Simulation summary

1. ordered PbSe₀.₅S₀.₅ in P4/mmm, +1.5% isotropic strain within the (001) plane: r2SCAN theoretical smallest direct gap 0.671 eV; vs experimental value: unstrained PbSe0.5S0.5 (alloy, Fm-3m): band gap = 0.33 eV (300 K)
2. GaAl2Sb3 in P3m1: HSE12 theoretical smallest direct gap 1.517 eV
3. Ag₃AsO₄ in R3c, +1% strain along the [11-20] axis, no transverse cell relaxation: GW (G0W0@HSE06) theoretical smallest direct gap 1.968 eV; vs experimental value: unstrained Ag3AsO4 (P-43n): band gap = 1.55 eV (powder, diffuse reflectance)
4. AgBGeS₄ in I-4: LDA theoretical smallest direct gap 1.877 eV
5. S₂Se₃Te₃Ti₄ in Pm: HSE06 theoretical smallest direct gap 0.550 eV
6. Fe₄Si₃Ti in P4/mmm: HSE06 theoretical smallest direct gap 1.101 eV
7. Ga₂SeTe₂ in Imm2, under uniaxial strain of +1.5% in the [100] direction: GLLB-SC theoretical smallest direct gap 2.019 eV; vs experimental value: unstrained Ga2SeTe2 (defect zincblende, vacancies without long-range order, F-43m): band gap = 1.27 eV (optical transmission and reflectance)
8. CsLuZnF6 in P312: DD-r²SCANH theoretical smallest direct gap 11.30 eV
9. Sr2CdSb2 in Cmc21: PBEsol theoretical smallest direct gap 0.661 eV
10. In3Al2As2Sb3 in Cm: r2SCAN theoretical smallest direct gap 0.499 eV
11. C8H2Cl4O4 in C2/m, at 6 GPa: evGW0@r²SCAN theoretical smallest direct gap 5.436 eV
12. BaCu2S2 in I4/mmm: r2SCAN theoretical smallest direct gap 0.748 eV; vs experimental value: BaCu2S2 (α, Pnma): band gap = 2.3 eV